rhombohedral ordered Mg3P0.5As1.5 (R-3m, no. 166) | PBEsol | electron effective mass 0.10 mₑ
cubic LaO6RbSrTe (F-43m, no. 216), ε_biax = -1.6% in the (111) plane | PBE (remark: doubtful: the cells may differ in a second way, such as a distortion that only some of them made, so their differences needn't come from the stated change) | mean atomic volume 16.2 Å³ per atom
cubic LaNSc3 (Pm-3m, no. 221) | PBEsol | calculated bandgap energy 0.00 eV
TlSe-type In0.5Ga0.5Se (I4/mcm, no. 140), -4.5% biaxial strain in (100), no Poisson relaxation | r2SCAN | average nearest-neighbor distance ⟨d_NN⟩ 2.562 Å | shortest center-to-vertex distance in the Se coordination polyhedron 2.408 Å | d_max from Se to its first coordination shell 2.408 Å
orthorhombic ordered Na0.5Li0.5BF4 (Amm2, no. 38) | PBEsol (remark: doubtful) | orientationally averaged effective hole mass (harmonic average) 6.022 mₑ
monoclinic O4TiW (P21/c, no. 14) | PBEsol | mean atomic volume 10.8 Å³ per atom
monoclinic ordered Sc0.5In0.5N (C2/m, no. 12) | optB88-vdW (remark: doubtful) | orientationally averaged effective hole mass (harmonic average) 0.623 mₑ
MgZn3O4 (P3m1), -0.8% biaxial strain in the (0001) plane | rigid-ion Morse (force field) | energy difference ΔE with respect to the unstrained lattice 0.845 meV atom⁻¹ | average of the two in-plane principal stresses (tension taken as positive) -1.460 GPa
tetragonal CoPt (P4/mmm, no. 123), same cell size and shape as PdPt | PBEsol | electronic DOS in a window of about ±0.2 eV centered on the Fermi energy 1.298 states/eV per atom | ⟨v_F⟩ 3.247 10⁵ m/s | spin polarization ratio near the Fermi energy -69.38 % | max. atomic spin moment m_s 2.015 Bohr magnetons [experiment: CoPt (P4/mmm): ordered moment 1.7 μB (for Co, on a powder)]
rhombohedral AuPt (R-3m, no. 166) | SevenNet-l3i5 (machine-learned potential) | mean atomic volume 16.8 Å³ per atom
cubic AgMo3 (Pm-3m, no. 221) | LDA | formation energy from the elements 0.35 eV per atom
HfSeTe, sheet, strained +3.6% along both in-plane axes | HSE06 | calculated bandgap energy 0.71 eV
tetragonal LuS4V (I41/amd, no. 141), uniaxially strained by -3% along [110] | HSE06 | calculated minimum vertical band gap 1.455 eV
Na3InF6 (Fm-3m) | GLLB-SC | electron effective mass 0.75 mₑ
GeSe, sheet | HSE06@PBE | electron affinity (EA) 3.13 eV
orthorhombic ordered Ba0.5Ca0.5NbO3 (Amm2, no. 38) | PBEsol | electronic DOS in a window of about ±0.2 eV centered on the Fermi energy 0.255 states/eV per atom